Formula	Symmetry	System	experimental value	Method	Remark	Result
C$_2$H$_8$MgN$_2$O$_4$S$_2$	P2$_1$/c	P = 8 GPa	-	rVV10	-	calculated minimum direct band gap 3.625 eV
Mg$_2$Cd$_5$Te$_7$	R3m	biaxial ε$_∥$ = +0.75%, (0001) plane	-	DFT-r2SCAN	-	calculated minimum direct band gap 1.478 eV
K$_2$SI$_3$Br$_3$	Fmm2	-	-	SCAN	-	calculated minimum direct band gap 1.068 eV
Pb$_3$Cd$_2$S$_5$	R$\bar{3}$m	-	-	TM	-	calculated minimum direct band gap 0.982 eV
Ca$_3$ZnO$_4$	Amm2	-	-	GW (G0W0@r2SCAN)	-	calculated minimum direct band gap 4.242 eV; median energy of optical transitions 10.03 eV
RbY$_2$TlSe$_4$	P$\bar{6}$m2	-	-	HSE12s	-	calculated minimum direct band gap 3.341 eV; reciprocal of the direction-averaged inverse hole effective mass 0.734 m₀
KSiN5O2	P21/c	-	-	DFT-PBEsol	-	calculated minimum direct band gap 1.423 eV
Ge$_2$H$_6$O$_2$S	Cmcm	-0.75% strain applied along the [010] axis	-	DD-r2SCANH	-	calculated minimum direct band gap 5.998 eV
H$_3$Se$_2$	P1	-	-	DFT (LDA)	-	calculated minimum direct band gap 2.384 eV
alpha-lithium nitride	-	biaxial ε$_∥$ = +1%, (0001) plane	-	DFT-PBEsol	-	calculated minimum direct band gap 1.280 eV
aluminum tetraoxycarbide (Al$_4$CO$_4$)	Cmc2$_1$	-1% strain applied along the [100] axis	-	DFT-r2SCAN	-	calculated minimum direct band gap 4.538 eV
hexagonal lithium peroxide	-	biaxial ε$_∥$ = -1.5%, (10$\bar{1}$0) plane	unstrained LiO (P63/mmc): optical gap 3.0 eV (powder, 295 K, UV/Vis diffuse reflectance)	ωB97X	-	calculated minimum direct band gap 10.24 eV; energy relative to the unstrained structure 3.602 meV per atom; average in-plane normal stress (+ tensile, − compressive) -2.922 GPa
Mg8SeTe7	Pmm2	+3% uniaxial strain along [010]	-	mTASK	-	calculated minimum direct band gap 4.639 eV
PbI2	-	sheet, -1% biaxial strain in its plane	-	HSE06@PBE	-	calculated minimum direct band gap 3.585 eV
KAgO$_2$	Pmmm	biaxial ε$_∥$ = -3%, (001) plane	-	HSE12	-	calculated minimum direct band gap 3.445 eV
PbZrO3	R-3	+1.5% uniaxial strain along [0001], other dimensions held	-	WC	-	calculated minimum direct band gap 3.536 eV
Sr2HfPtO6	C2/m	at 10 GPa	-	DFT-PBEsol	-	calculated minimum direct band gap 1.980 eV
rubidium bromide (RbBr)	R3m	-	RbBr (NaCl structure, Fm-3m): band gap 7.2 eV	DFT-PBEsol	-	calculated minimum direct band gap 4.099 eV
In$_2$AlP$_2$As	P3m1	biaxial ε$_∥$ = -0.8%, (0001) plane	-	DFT-HSE06	-	calculated minimum direct band gap 1.408 eV; reciprocal of the direction-averaged inverse hole effective mass 0.233 m₀; energy relative to the unstrained structure 1.592 meV per atom; average in-plane normal stress (+ tensile, − compressive) -1.234 GPa
SnSSe	P6$_3$mc	biaxial ε$_∥$ = +3%, (0001) plane	-	r2SCAN+D3(BJ)	-	calculated minimum direct band gap 1.179 eV
C$_4$H$_4$N$_8$	P2$_1$/c	P = 1 GPa	-	vdW-DF-cx	-	calculated minimum direct band gap 2.407 eV
Ga$_2$Al$_2$NAs$_3$	P$\bar{4}$m2	biaxial ε$_∥$ = +2.25%, (001) plane	-	GAM	-	calculated minimum direct band gap 0.727 eV
Bi6O8Te	R-3	-	-	DFT-r2SCAN	-	calculated minimum direct band gap 2.219 eV
GeAs2O7	P63/m	-	-	DD-r2SCANH	-	calculated minimum direct band gap 6.587 eV
LiAgCrO$_4$	I$\bar{4}$	-	-	DFT-HSE06	-	calculated minimum direct band gap 3.271 eV
carbon diselenide (CSe$_2$)	Pa$\bar{3}$	-	-	mBJ	-	calculated minimum direct band gap 2.863 eV
HfTiGe$_2$O$_8$	Imm2	-	-	HSE12s	-	calculated minimum direct band gap 3.853 eV
antiperovskite Sr$_3$GeO	Pnma	-1.2% strain applied along the [010] axis	-	DFT-HSE06	doubtful: the k-mesh, or the interpolation on it, may be too coarse	calculated minimum direct band gap 0.894 eV
BaSc2S4O12	P-1	on the lattice of BaSc2Se4O12	-	DFT-HSE06	-	calculated minimum direct band gap 5.176 eV
Mg$_4$S$_2$SeTe	P3m1	-	-	HSE06@PBE	-	calculated minimum direct band gap 2.235 eV
MgHg4S5	P3m1	-3% uniaxial strain along [1-100]	-	ωB97X	-	calculated minimum direct band gap 5.167 eV
tetragonal InTe	I4/mcm	-	band gap 0.22 eV (polycrystal, optical absorption)	DFT-HSE06	-	calculated minimum direct band gap 0.378 eV; median energy of optical transitions 3.382 eV